Computed values

formula, space group, system, method, remark, result, measured
ordered Ge₀.₂₅Si₀.₇₅, "Fmm2, #42", -, PET-OMAD-S (machine-learned potential), -, volume per atom 22 Å3/atom, -
RuTi₃, "Cmcm, #63", -, r2SCAN+SOC, -, density of states within about 0.2 eV of the Fermi energy 0.877 states/eV per atom; E − E(Immm) 44.26 meV atom⁻¹, -
RhBiF₆, "R3̄, #148", -, HSE06, -, calculated band-gap energy 3.7 eV, -
In2CdF4, I4/mmm, -, vdW-DF2, doubtful, directionally averaged hole effective mass (harmonic mean) 1.294 m_e, -
antifluorite Mg2Ge, Fm-3m, -, PBEsol, -, polycrystalline P-wave velocity 5.944 km s⁻¹; isotropic aggregate V_S 3.713 km s⁻¹; Debye characteristic temperature from elastic data 438.4 K, "Debye temperature 488 K (calorimetric, specific heat)"
PbCl₂, "P2₁/m, #11", +1% biaxial strain in the (100) plane, HSE06, -, a-axis lattice constant 5.529 Å; b 4.608 Å; c-axis length 7.647 Å; mass density 5.018 g cm⁻³; mean nearest-neighbor separation 2.891 Å; min. Pb–1NN distance 2.886 Å, unstrained PbCl2 (Pnma): density 5.85 g/cm³ (specific gravity)
ordered Cs₀.₅Rb₀.₅Li₂As₀.₅P₀.₅, "Pmm2, #25", -, HSE06, -, a-axis lattice constant 4.407 Å; b 6.928 Å; c-axis length 6.576 Å; mass density 2.911 g cm⁻³; mean nearest-neighbor separation 2.756 Å, -
TaNbGe2Si2, Amm2, -, r2SCAN, -, density of states within about 0.2 eV of the Fermi energy 0.280 states/eV per atom; isotropically averaged Drude plasma energy 5.596 eV; (ρλ)_avg over directions 13.43 10⁻¹⁶ Ω m², -
Zr2VCrGe2, Immm, -, TASK, -, magnetic moment per atom 0.9 Bohr magnetons per atom, -
Ru₂YMg₂, "I4/mmm, #139", -, PBEsol, -, elastic modulus C13 74.10 GPa; elastic modulus C33 129.5 GPa; elastic modulus C44 21.02 GPa; maximum atom-resolved spin moment 0.377 μB; Poisson's ratio (Voigt–Reuss–Hill average) 0.428, -
ordered Mg₀.₂₅Cd₀.₂₅Zn₀.₅O, "R3m, #160", -, PBEsol, -, directionally averaged hole effective mass (harmonic mean) 0.527 m_e, -
WTiSiGe, Pmm2, -, HSE06, -, density of states within about 0.2 eV of the Fermi energy 0.280 states/eV per atom, -
Au₅Pt, "C2/m, #12", -, r2SCAN+SOC, -, density of states within about 0.2 eV of the Fermi energy 0.333 states/eV per atom, -
InAgCa₂, "P4/mmm, #123", -, PBEsol, -, frequency of the lowest Γ-point optical mode (negative values denote imaginary frequencies) 68.13 cm⁻¹, -
La₂AsSe, "P4/mmm, #123", -, r2SCAN+D3(BJ), -, volume per atom 29 Å3/atom, -
Sc2MnAuC, P4/mmm, at 4 GPa, AM05, not the ground state, density of states within about 0.2 eV of the Fermi energy 0.774 states/eV per atom; spin polarization P close to the Fermi level -26.18 %; maximum atom-resolved spin moment 2.388 μB, -
N3Cl, Cmc21, at 8 GPa, HSE06+D3, -, calculated band-gap energy 3.3 eV, -
Pt₅PdHf₂, "I4/mmm, #139", -, rSCAN, doubtful: it includes the strain energy of another functional's geometry, energy relative to the composition-weighted average of HfPd₃ and HfPt₃ in their Pm3̄m forms -16.08 meV atom⁻¹, -
Sc3GaN4, Cmmm, -0.5% biaxial strain in the (010) plane, PBEsol on HSE06 bands with spin–orbit coupling, -, "one-third of the trace of the electron mobility tensor at 300 K 406.0 cm²/(V s); mean mobility of electrons parallel to the strained plane at T = 300 K 565.8 cm²/(V s); electron drift mobility at 300 K, perpendicular to the strain plane 86.45 cm²/(V s); one-third of the trace of the hole mobility tensor at 300 K 195.9 cm²/(V s); μ_h (strain-plane average, 300 K) 242.6 cm²/(V s); 300 K hole mobility in the direction normal to the strained plane 102.6 cm²/(V s)", -
CdLiKTe₂, "I4̄m2, #119", -, PET-OMAD-S (machine-learned potential), -, elastic modulus C44 3.20 GPa; Poisson's ratio (Voigt–Reuss–Hill average) 0.327; polycrystalline P-wave velocity 2.558 km s⁻¹; isotropic aggregate V_S 1.298 km s⁻¹; Debye characteristic temperature from elastic data 139.3 K, -
4H-Ag, -, -1% biaxial strain in the (0001) plane, r2SCAN, -, a-axis lattice constant 2.880 Å; c-axis length 9.522 Å; mass density 10.47 g cm⁻³; mean nearest-neighbor separation 2.880 Å; min. Ag–1NN distance 2.880 Å; longest Ag bond length in the first coordination shell 2.904 Å, "unstrained Ag (P63/mmc): a = 2.886, c = 10 Å (diffraction); unstrained Ag (phase not stated): density 10.5 g/cm³ (293 K, cubic)"
Al₂LaCaSi₂, "C2/m, #12", -, AM05, -, calculated band-gap energy 0.0 eV, -
RbTlAu2I4, I222, -, r2SCAN+D3(BJ), -, E_form -0.8 eV atom⁻¹, -
ScTlF₆, "R3̄, #148", at 5 GPa, AM05, -, calculated minimum direct band gap 4.213 eV, -
Ga3NP2, C222, -, PBEsol, -, volume per atom 17 Å3/atom, -
Ti₄Se₅, "I4/m, #87", -, GFN1-xTB (tight binding), -, frequency of the lowest Γ-point optical mode (negative values denote imaginary frequencies) 47.93 cm⁻¹, -
CuCoHf₂, "Fm3̄m, #225", -, HSE06, -, E_form 0.0 eV atom⁻¹, -
chalcopyrite MgSiAs2, I-42d, -3% biaxial strain in the (110) plane, r2SCAN, -, volume per atom 23 Å3/atom, -
Ta3W6NbMo2, Immm, -, HSE06, -, volume per atom 16 Å3/atom, -
ZnK₃F₆, "P1̄, #2", -, PBEsol, -, frequency of the lowest Γ-point optical mode (negative values denote imaginary frequencies) 46.13 cm⁻¹, -
ordered Hg₀.₇₅Zn₀.₂₅Se, "I4̄2m, #121", -, HSE06, -, E_form -0.4 eV atom⁻¹, -
Ta2WO8, Cm, +0.75% biaxial strain in the (001) plane, SevenNet-0 (machine-learned potential), -, frequency of the lowest Γ-point optical mode (negative values denote imaginary frequencies) -91.89 cm⁻¹, -